DFT results

At the PBE+D3(BJ) level, AgRb$_{5}$Te$_{3}$ in P$\bar{6}$2m, no. 189 (under an applied pressure of 4 GPa) shows a hole effective mass m$_{h}$* harmonically averaged over directions of 0.899 m_e.
At the WC level, Al$_{2}$GaInAsP$_{2}$Sb in Pm, no. 6 (under +2.25% shear between [001] and [010]) (remark: doubtful: the gap is so narrow that the bands may be inverted) shows a hole effective mass m$_{h}$* harmonically averaged over directions of 0.153 m_e.
According to PBE, cubic PbCsBr$_{3}$ (under +2.25% shear between [001] and [110]) has a hole effective mass m$_{h}$* harmonically averaged over directions of 0.181 m_e, an E$_{strained}$ − E$_{unstrained}$ of 0.294 meV/atom and a shearing stress (τ) of 0.096 GPa. Experiment gives unstrained PbCsBr3 (Pnma) a hole mass of 0.24 m_e (single crystal, angle-resolved photoelectron spectroscopy).
At the PBEsol level, Zn$_{4}$SSe$_{2}$Te in Pmm2, no. 25 (uniaxial [100] strain of +2%) shows a hole effective mass m$_{h}$* harmonically averaged over directions of 0.234 m_e, an E$_{strained}$ − E$_{unstrained}$ of 2.097 meV/atom and a σ (uniaxial, tension positive) of 1.562 GPa.
At the PBE level, TaBiCa$_{2}$O$_{6}$ in I4/m, no. 87 shows a hole effective mass m$_{h}$* harmonically averaged over directions of 0.466 m_e.
According to r2SCAN, NaInRe2O8 in I-4 has a hole effective mass m$_{h}$* harmonically averaged over directions of 1.873 m_e.
At the PBE level, a 2D sheet of ordered Mo$_{0.5}$W$_{0.5}$S$_{2}$ (uniaxial strain ε$_{yy}$ = +3%, y in-plane and ⊥ shortest lattice vector) shows a hole effective mass m$_{h}$* harmonically averaged over directions of 2.279 m_e, an E$_{strained}$ − E$_{unstrained}$ of 9.747 meV/atom and a 2D uniaxial stress σ (positive in tension) of 3.591 N/m.
According to PBEsol, MgSn3O4 in P4mm has a hole effective mass m$_{h}$* harmonically averaged over directions of 0.935 m_e.
At the PBE+D4 level, Bi$_{3}$Li$_{2}$NaS$_{6}$ in C2/m, no. 12 (biaxial ε$_{∥}$ = -1.5%, (010) plane) shows a hole effective mass m$_{h}$* harmonically averaged over directions of 1.113 m_e, an E$_{strained}$ − E$_{unstrained}$ of 2.913 meV/atom and a half-trace of the in-plane stress tensor (compression negative) of -1.458 GPa.
At the LDA level, Cs2Pt3S2Se2 in Fmm2 shows a hole effective mass m$_{h}$* harmonically averaged over directions of 1.094 m_e.
At the WC level, a sheet of ScSbS3 shows a hole effective mass m$_{h}$* harmonically averaged over directions of 0.463 m_e.
At the PBE level, Sr3P4 in Fdd2 shows a hole effective mass m$_{h}$* harmonically averaged over directions of 1.220 m_e.